According to HISS, the (100) facet of Pb$_4$CdTe$_5$ in C2/m, monoclinic (7.7 Å thick film) has a conduction band minimum below the vacuum level of 4.07 eV. At the HSE06 level, the (110) facet of InGaBi$_2$ in I$\bar{4}$2d, tetragonal (6.9 Å thick film) shows an ionization potential (IP) of 4.41 eV. According to HISS, the (100) facet of Rb$_2$CuAuCl$_2$Br$_4$ in I4/mmm, tetragonal (3.7 Å thick film) has an ionization potential (IP) of 6.99 eV. According to MS-B86bl, a freestanding sheet of Cu$_2$SnCl$_6$ has a conduction band minimum below the vacuum level of 4.82 eV. At the HISS level, the (10-10) surface of ZrFeSb in P63mc (11.2 Å film) shows a net spin moment of 0.71 μB per atom. At the HSE06 level, the (100) facet of K2NiF4-type C2S in I4/mmm, tetragonal (3.6 Å thick film) shows an ionization potential (IP) of 5.30 eV. At the optPBE-vdW level, neutral antisite Ru on the Cu sublattice in SrRuCuO$_5$ in C2/c, monoclinic (32-atom supercell, referenced to the pure elements) (remark: doubtful: it includes the strain energy of another functional's geometry) shows a formation energy E$_f$ of -1.19 eV. According to B3LYP, Tl$_3$AsO$_4$ (thallous arsenate) in P6$_3$, hexagonal has a calculated bandgap energy of 3.95 eV. At the PBEsol level, the (010) surface of Co3Si in Cmcm (3.7 Å film) shows a work function Φ of 4.86 eV. According to r2SCAN, the (010) facet of BaMgF$_4$ (barium magnesium tetrafluoride) in Cmc2$_1$, orthorhombic (14.6 Å thick film) has a conduction band minimum below the vacuum level of 0.91 eV. When NbSe2 (P-6m2) is measured, the volume is 21.56 Å³/atom (diffraction). According to LDA, 1T-niobium(IV) selenide has a mean atomic volume of 20.3 Å^3/atom. At the PBEsol level, the (110) facet of Pt$_2$PdCu$_3$ in P4/mmm, tetragonal (3.9 Å thick film) shows a work function Φ of 5.35 eV.